AgGaSiO5 (space group Pc) / r²SCAN / average volume per atom 14.7 Å³/atom
CuMgHgAlSe4 (space group I-4) / r2SCAN+rVV10 / average volume per atom 24.2 Å³/atom
AgZrO3 (space group P21) / r²SCAN / average volume per atom 12.6 Å³/atom
In23C40F37 (space group P1) / r2SCAN+rVV10 / average volume per atom 14.6 Å³/atom
TiTa3C (space group P21/m) / GGA-PBEsol / average volume per atom 15.0 Å³/atom
SrCu3 (space group R-3m) / r²SCAN / average volume per atom 19.8 Å³/atom
Lu2Cr6MoN9 (space group R-3) / HSE / average volume per atom 9.9 Å³/atom
Co4Ni3Rh9Al8 (space group Pmma) / r²SCAN / average volume per atom 12.5 Å³/atom
CaAl4As4S (space group Pmm2) / r²SCAN / average volume per atom 23.1 Å³/atom
YCoIn2 (space group Pmma) / r²SCAN / average volume per atom 21.5 Å³/atom
WBeB (space group P-62m) / r²SCAN / average volume per atom 9.5 Å³/atom
GeNbSbO5 (space group P1) / r2SCAN+rVV10 / average volume per atom 13.1 Å³/atom
Ti3WN4 (space group Pm-3m) / r²SCAN / average volume per atom 9.6 Å³/atom
TeS2 (space group P-3m1), no spin / r2SCAN+rVV10 / average volume per atom 24.5 Å³/atom
TiSbO2 (space group C2/c), no spin / r2SCAN+U+rVV10 / average volume per atom 16.0 Å³/atom
ReB (space group Cmcm) / r²SCAN / average volume per atom 10.0 Å³/atom
Al2WMoO4Cl8 (space group C2/m) / r2SCAN+U+rVV10 / average volume per atom 18.7 Å³/atom
scandium oxide (Sc2O3) (space group P63cm) / r²SCAN / average volume per atom 12.0 Å³/atom [lab value: Sc2O3 (Ia-3): volume 11.92 Å³/atom (diffraction)]
NiMnTi2O6 (space group R3) / r2SCAN+U / average volume per atom 10.5 Å³/atom
CuTiSbS4 (space group C2/m) / r2SCAN+rVV10 / average volume per atom 22.6 Å³/atom
Y3O3TeCl (space group R3m) / r²SCAN / average volume per atom 19.4 Å³/atom
copper zirconate (CuZrO3) (space group P21) / r²SCAN / average volume per atom 11.2 Å³/atom
LaMn2P2 (space group I4/mmm) / r²SCAN / average volume per atom 18.5 Å³/atom
RuAl2Si (space group I-4) / r²SCAN / average volume per atom 15.3 Å³/atom